DFT results

Crystal & Space group & System & Functional & Remark & Result & lab value \\
\hline
K2CuCoH6 & P-3m1, trigonal & - & r2SCAN & doubtful & m_h* (harmonic average over directions) 1.912 m0 & - \\
CsPbI3 & Cmcm & - & r2SCAN & doubtful & m_h* (harmonic average over directions) 0.592 m0 & - \\
scandium bromide & P6_3/m, hexagonal & - & MS0 & doubtful & m_h* (harmonic average over directions) 7.835 m0 & - \\
AlGaTe2 & Cm, monoclinic & +1.5% isotropic strain within the (001) plane & TM & - & m_h* (harmonic average over directions) 0.312 m0 & - \\
xenon difluoride & I4/mmm, tetragonal & -0.75% uniaxial deformation along [001] & LDA & - & m_h* (harmonic average over directions) 1.130 m0; ΔE vs. the undeformed cell 0.256 meV/atom; axial stress under uniaxial loading (tensile positive) -0.461 GPa & - \\
HgPb4S5 & R-3m, rhombohedral & - & TASK & - & m_h* (harmonic average over directions) 0.362 m0 & - \\
Ge4Se3Te & Pm, monoclinic & +0.8% uniaxial deformation along [010] & optPBE-vdW & - & m_h* (harmonic average over directions) 0.475 m0; ΔE vs. the undeformed cell 0.179 meV/atom; axial stress under uniaxial loading (tensile positive) 0.295 GPa & - \\
Ca4SbAsBr2 & I-4m2, tetragonal & - & r2SCAN & - & m_h* (harmonic average over directions) 0.636 m0; VRH shear modulus G 19.85 GPa; Young's modulus (Voigt–Reuss–Hill average) 49.01 GPa; C11 82.89 GPa; C12 25.93 GPa & - \\
Cd3STe2 & Imm2, orthorhombic & -2% isotropic strain within the (001) plane & LDA & doubtful & m_h* (harmonic average over directions) 0.125 m0 & - \\
hafnium silicate & Cmmm, orthorhombic & +1.2% isotropic strain within the (010) plane & mBJ & - & m_h* (harmonic average over directions) 1.998 m0 & - \\
Pb2Zn2SSe3 & R3m & - & LDA+U & - & m_h* (harmonic average over directions) 0.603 m0 & - \\
InAl2P2Sb & Imm2, orthorhombic & - & PBEsol & - & m_h* (harmonic average over directions) 0.297 m0 & - \\
C20H16Br2 & P-1, triclinic & at 3 GPa & r2SCAN+D4 & - & m_h* (harmonic average over directions) 2.498 m0 & - \\
HfSn3O8 & P2 & at 6 GPa & PBEsol & doubtful & m_h* (harmonic average over directions) 2.383 m0 & - \\
Hg2Be4S3Se3 & P3m1 & - & PBEsol & - & m_h* (harmonic average over directions) 0.616 m0 & - \\
BeMg3S4 & I-42m, tetragonal & lattice fixed to that of BeCd3S4 & r2SCAN & - & m_h* (harmonic average over directions) 0.684 m0; VRH shear modulus G 28.18 GPa; Young's modulus (Voigt–Reuss–Hill average) 70.73 GPa; C11 74.20 GPa; C12 34.73 GPa & - \\
strontium aluminum niobate & Fm-3m, cubic & -1.5% isotropic strain within the (001) plane & PBEsol & doubtful & m_h* (harmonic average over directions) 1.140 m0 & - \\
Ga2TeSe4 & I4/m & -1% uniaxial strain along [001] & LDA & - & m_h* (harmonic average over directions) 0.926 m0 & - \\
Ba4Cu2S5O & C2/m, monoclinic & - & r2SCAN & doubtful & m_h* (harmonic average over directions) 0.216 m0 & - \\
silane & C2/c, monoclinic & - & rev-vdW-DF2 & - & m_h* (harmonic average over directions) 1.397 m0; median photon energy of the optical transitions 8.344 eV & - \\
NaH2I & P21/m & - & SCAN+rVV10 & doubtful & m_h* (harmonic average over directions) 1.288 m0 & - \\
indium oxide & C2/m, monoclinic & at 5 GPa & r2SCAN & - & m_h* (harmonic average over directions) 1.211 m0 & - \\
SBr3 & Cm, monoclinic & - & TASK & doubtful & m_h* (harmonic average over directions) 4.189 m0 & - \\
BeCdSiO4 & I-4, tetragonal & - & r2SCAN & - & m_h* (harmonic average over directions) 1.884 m0; VRH shear modulus G 56.47 GPa; Young's modulus (Voigt–Reuss–Hill average) 146.4 GPa; C11 219.8 GPa; C12 104.6 GPa & - \\
tungsten diselenide & P-6m2, hexagonal & +3% isotropic strain within the (0001) plane & TM & - & m_h* (harmonic average over directions) 0.813 m0 & WSe2 (monolayer, P63/mmc): hole mass = 0.45 m_e (monolayer, temperature dependence of Shubnikov-de Haas oscillation amplitude) \\
C6HF2N3O6 & C2 & - & rVV10 & doubtful & m_h* (harmonic average over directions) 3.755 m0 & - \\
NaLiZnTe2 & P3m1 & +3% biaxial strain in the (0001) plane & r2SCAN & - & m_h* (harmonic average over directions) 0.450 m0; ΔE vs. the undeformed cell 9.682 meV/atom; mean in-plane stress σ_∥ (positive = tensile) 1.907 GPa & - \\
NaBaAgSnS4 & I-4, tetragonal & - & WC & - & m_h* (harmonic average over directions) 1.060 m0 & - \\
Ba3SrGe2O6 & P-3m1, trigonal & +1% isotropic strain within the (10-10) plane & rSCAN & - & m_h* (harmonic average over directions) 0.993 m0 & - \\
Be2Mg5S4Se3 & R3m, rhombohedral & - & r2SCAN & - & m_h* (harmonic average over directions) 0.707 m0 & - \\
MgCdSe2 & Amm2 & - & PBEsol & - & m_h* (harmonic average over directions) 0.622 m0; VRH shear modulus G 9.97 GPa; Young's modulus (Voigt–Reuss–Hill average) 26.45 GPa; VRH Poisson's ratio 0.326; isotropic aggregate V_P 2.982 km/s & - \\
cinnabar-type mercury selenide & P3_221, trigonal & strained +1.2% in shear between [11-20] and [1-100] & r2SCAN+rVV10 & - & m_h* (harmonic average over directions) 1.120 m0; median photon energy of the optical transitions 3.695 eV; ΔE vs. the undeformed cell 0.179 meV/atom; stress in shear 0.182 GPa & unstrained HgSe (zinc blende, F-43m): hole mass = 0.78 m_e \\